Calculated properties

With DFT (r2SCAN), we obtain for Ag3Rh3Ni6Al4 [Cm] a formation energy from the elements of -0.24 eV/atom. With HSE12, we obtain for chalcopyrite AgAlS2 [I-42d] (P = 1 GPa) a theoretical minimum direct band gap of 3.625 eV. Measurements on AgAlS2 (chalcopyrite, I-42d) at ambient pressure find a band gap of 3.13 eV. With HSEsol, we obtain for 2H-WSSe [P6_3mc] a theoretical bandgap energy of 1.41 eV. When WSSe (P3m1) is measured, the optical gap is 1.89 eV (film, 1 layer, 4 K, reflectance contrast and photoluminescence). Calculations on zirconium hafnium sulfide (ZrHf2S) [Cmcm] with DFT-PBEsol yield a θD^el of 307.0 K. Calculations on G-phase MnAl12 with HSEsol yield a theoretical bandgap energy of 0.00 eV. Calculations on RuOCl2 [Immm] (at 2 GPa) with optB88-vdW yield a V/N of 17.6 A^3/atom. With hybrid DFT (HSE06), we obtain for strontium calcium nickel fluoride (SrCaNi4F12) [C2/m] (under biaxial strain of +2% in the (001) plane) a V/N of 13.7 A^3/atom. Calculations on Pb4STe3 [R-3m] ((0001)-plane biaxial strain: +3%, cell clamped out of plane) with DFT (r2SCAN) (remark: doubtful) yield a hole effective mass (harmonic mean over directions) of 0.210 m₀. With MACE-MPA-0 (machine-learned potential), we obtain for MgHfRh4Zn2 intermetallic [I4mm] a formation energy from the elements of -0.69 eV/atom. With DFT-PBEsol, we obtain for VMnCo4Ga2 intermetallic [R-3m] (under biaxial strain of +1.5% in the (0001) plane) a density of states within about 0.4 eV of the Fermi energy of 0.695 states/eV per atom, an electron spin polarization in an energy window around EF of 34.00 %, a largest local spin magnetic moment μ_spin of 2.914 Bohr magnetons, a strain energy of 6.555 meV per atom and a mean in-plane stress σ∥ (positive = tensile) of 6.048 GPa. With hybrid DFT (HSE06), we obtain for CaFePdGe2 [I-4m2] (remark: not the ground state) a theoretical bandgap energy of 0.00 eV. With WC, we obtain for cadmium zinc oxide (CdZn3O4) [P-4m2] (under biaxial strain of -1.5% in the (001) plane) a V/N of 12.6 A^3/atom.